(100)-oriented AlNO4 surface (I-4), 6.9 Å thin film by PBE0@PBE -> computed minimum direct energy gap 5.145 eV
(11-20)-oriented InBP2 surface (P3m1), 7.3 Å thin film by PBEsol -> computed minimum direct energy gap 0.975 eV
PbSbAsO6 (P312), (11-20) surface, 7.8 Å film by vdW-DF -> computed minimum direct energy gap 2.433 eV
Sn (tin) (P63/mmc), (0001) face, 22.6 Å slab, dangling bonds saturated with H by r2SCAN (remark: doubtful: the gap is so narrow that the bands may be crossed or inverted) -> computed minimum direct energy gap 0.018 eV; vs observed: bulk Sn (α (gray tin), Fd-3m): band gap 0.0 eV (zero-gap)
rocksalt potassium fluoride by HSE06@PBE -> computed minimum direct energy gap 8.444 eV; vs observed: band gap 10.5 eV
GeO2 (germania), thin (001)-oriented layer, approximately 9 Å thick, with S on the outermost O sites by HSE06 -> computed minimum direct energy gap 2.734 eV
(110)-oriented zincblende aluminum phosphide surface (F-43m), 13.6 Å thin film by PBEsol -> computed minimum direct energy gap 1.354 eV; vs observed: bulk AlP (zincblende, F-43m): smallest direct gap 3.63 eV (at zone centre, extrapolated to 0 K)
SnHfS4 (C2/m), two-dimensional structure, N = 3 layers by PBE+D3(BJ) -> computed minimum direct energy gap 0.951 eV
Mg2CaI6 (C2/m), two-dimensional structure, 1L by PBE+D3(BJ) -> computed minimum direct energy gap 3.703 eV
rock-salt YN (Fm-3m), (110) surface, 6.9 Å film by HSE06 -> computed minimum direct energy gap 1.712 eV; vs observed: bulk YN (Fm-3m): smallest direct gap 1.45 eV (powder, optical absorption edge)
(10-10)-oriented wurtzite silicon carbide surface, 5.3 Å slab, dangling bonds saturated with H by rev-vdW-DF2 -> computed minimum direct energy gap 3.675 eV; vs observed: bulk SiC (cubic, F-43m): smallest direct gap 6.0 eV (300 K)
(110)-oriented chalcopyrite silver indium selenide surface, 12.9 Å thin film by PBEsol+D3(BJ)-ATM -> computed minimum direct energy gap 0.792 eV; vs observed: bulk AgInSe2 (I-42d): band gap 1.22 eV (single crystal, 295 K, optical absorption edge)